{"compound": "Ga₂AlAs₃", "space_group": "#119", "method": "r²SCAN+D3(BJ)", "electron effective mass m* [m₀]": 0.09}
{"compound": "RbKHgO2", "space_group": "I4mm", "method": "PBE", "cell volume per atom [Å^3/atom]": 24}
{"compound": "AuBe", "space_group": "Pm-3m", "method": "r2SCAN", "heat of formation [eV/atom]": -0.1}
{"compound": "WC-type NbN", "space_group": "#187", "method": "RPBE", "electronic DOS in a window of about ±0.2 eV centered on the Fermi energy [states/eV per atom]": 0.111}
{"compound": "TaMo", "space_group": "#65", "system": "shear strain of +1.2% between the [100] and [010] directions", "method": "LAK", "calculated band gap [eV]": 0.0}
{"compound": "Ru₂Cu", "space_group": "#225", "system": "keeping the Al₂Cu lattice", "method": "PBEsol", "average nearest-neighbor distance [angstrom]": 2.481, "average distance from the Ru site to its 4 nearest neighbors [angstrom]": 2.481}
{"compound": "Al₃Ga₄As₇", "space_group": "#160", "method": "SCAN", "directional harmonic mean hole mass ⟨1/m_h*⟩⁻¹ [m₀]": 0.152}
{"compound": "Co₁₅Al₄", "space_group": "#123", "method": "SevenNet-l3i5 (machine-learned potential)", "single-crystal elastic constant C44 [GPa]": 96.50, "Voigt-Reuss-Hill Poisson ratio ν_VRH": 0.354}
{"compound": "MgZnAl₄S₈", "space_group": "#216", "method": "PBEsol", "modulus of rigidity (Hill average) [GPa]": 40.06, "Hill Young's modulus E_H [GPa]": 104.4, "single-crystal elastic constant C11 [GPa]": 118.9, "single-crystal elastic constant C12 [GPa]": 73.43, "single-crystal elastic constant C44 [GPa]": 58.55}
{"compound": "Li₂ZrWO₆", "space_group": "#146", "method": "r2SCAN", "remark": "doubtful", "electron effective mass m* [m₀]": 1.26}
{"compound": "Heusler Co₂FeGe", "observed": "saturation moment per atom 1.498 μB (polycrystal, saturation magnetization)", "method": "LAK", "net magnetization [μB per atom]": 1.5}
{"compound": "rhombohedral BiAlO₃", "space_group": "#161", "system": "-1.5% (0001) biaxial strain", "method": "PBEsol", "directional harmonic mean hole mass ⟨1/m_h*⟩⁻¹ [m₀]": 1.619, "E_strained − E_unstrained [meV atom⁻¹]": 6.887, "⟨σ_∥⟩ (tension positive) [GPa]": -6.445}
{"compound": "Mo₄InSe₈", "space_group": "#216", "system": "uniaxial strain ∥ [110]: +3%", "method": "PBEsol", "remark": "doubtful: the cells may differ in a second way, such as a distortion that only some of them made, so their differences needn't come from the stated change", "net magnetization [μB per atom]": 0.1}
{"compound": "In₂AlP₂As", "space_group": "#44", "system": "uniaxial strain ∥ [010]: -2%", "method": "PBEsol", "directional harmonic mean hole mass ⟨1/m_h*⟩⁻¹ [m₀]": 0.183, "E_strained − E_unstrained [meV atom⁻¹]": 2.966, "uniaxial stress (tension positive) [GPa]": -1.937}
{"compound": "NbTi2MoN4", "space_group": "P4/mmm", "system": "at 6 GPa", "method": "PET-OMat-S (machine-learned potential)", "cell volume per atom [Å^3/atom]": 10}
{"compound": "antifluorite Mg₂Sn", "observed": "shear modulus 34.2 GPa (Voigt average from measured stiffnesses), C11 82 GPa, C12 20.8 GPa, C44 36.6 GPa (300 K)", "method": "PET-OMAD-S (machine-learned potential)", "modulus of rigidity (Hill average) [GPa]": 21.90, "Hill Young's modulus E_H [GPa]": 56.61, "single-crystal elastic constant C11 [GPa]": 69.25, "single-crystal elastic constant C12 [GPa]": 33.57, "single-crystal elastic constant C44 [GPa]": 25.12, "Voigt-Reuss-Hill Poisson ratio ν_VRH": 0.292}
{"compound": "diamond cubic Si", "observed": "shear modulus 66.5 GPa, Young's modulus 179 GPa (diamond cubic, 298 K), C11 165 GPa (diamond, single crystal), C12 63.9 GPa (diamond, single crystal, pure), C44 79.6 GPa (single crystal, 298 K, adiabatic)", "method": "PBE", "modulus of rigidity (Hill average) [GPa]": 63.70, "Hill Young's modulus E_H [GPa]": 154.0, "single-crystal elastic constant C11 [GPa]": 153.5, "single-crystal elastic constant C12 [GPa]": 55.68, "single-crystal elastic constant C44 [GPa]": 76.02}
{"compound": "WGeSn", "space_group": "#12", "method": "PBE", "remark": "doubtful: it includes the strain energy of another functional's geometry", "heat of formation [eV/atom]": 0.3}
{"compound": "Al₂NP", "space_group": "#160", "system": "uniaxial strain ∥ [1-100]: -1%", "method": "PBEsol", "calculated band gap [eV]": 0.0}
{"compound": "paraguanajuatite (Bi₂Se₃)", "observed": "highest zone-centre phonon 180 cm⁻¹ (bulk A1g(2) mode, cooled in He-flow cryostat, Raman scattering)", "method": "optB88-vdW", "remark": "without LO-TO splitting", "highest phonon wavenumber at q = 0 (without LO–TO splitting) [cm-1]": 175}
{"compound": "SnC", "space_group": "#186", "method": "r2SCAN", "remark": "doubtful", "total (electronic + ionic) dielectric constant": 13}
{"compound": "Fe₈SiGe₃", "space_group": "#187", "system": "at p = 2.5 GPa", "method": "PBEsol", "net magnetization [μB per atom]": 1.1}
{"compound": "Pb2SnGe", "space_group": "P-4m2", "method": "MACE-MPA-0 (machine-learned potential)", "single-crystal elastic constant C44 [GPa]": 8.98, "Voigt-Reuss-Hill Poisson ratio ν_VRH": 0.376, "polycrystalline longitudinal sound velocity [km/s]": 2.359, "transverse sound velocity v_t of the polycrystalline aggregate [km/s]": 1.051, "Debye temperature Θ_D from the average sound velocity [K]": 107.4}
{"compound": "In₂TeSe", "system": "free-standing 2D crystal, uniaxial strain ε_yy = -2%, y in-plane and ⊥ shortest lattice vector", "method": "HSE06", "calculated E_g^dir [eV]": 1.819}